Calculated properties

Formula; Symmetry; System; Theory; Result; measured
tetragonal SiS₂; I4̄2d; +1.2% shear strain between [110] and [001]; PET-MAD-S 1.6 (machine-learned potential); "energy relative to the unstrained cell 0.367 meV/atom; shear stress 0.432 GPa"; -
hexagonal intermetallic HfZr; P6̄m2; +3% biaxial strain in the (0001) plane, other dimensions held; SevenNet-l3i5 (machine-learned potential); lowest optical phonon at the zone centre (negative if imaginary) 70.38 cm⁻¹; -
tetragonal intermetallic NbAg₃; P4/nmm; -1% uniaxial strain along [001]; DFT-r2SCAN; "density of states within about 0.2 eV of the Fermi level 0.426 states/eV per atom; energy relative to the unstrained cell 0.629 meV/atom; uniaxial stress, positive in tension -1.067 GPa"; -
monoclinic tin selenide SnSe; P2₁/m; -1% uniaxial strain along [100]; r2SCAN+rVV10; volume 26.7 Å³ per atom; unstrained SnSe (Fm-3m): volume 27.27 Å³/atom (diffraction)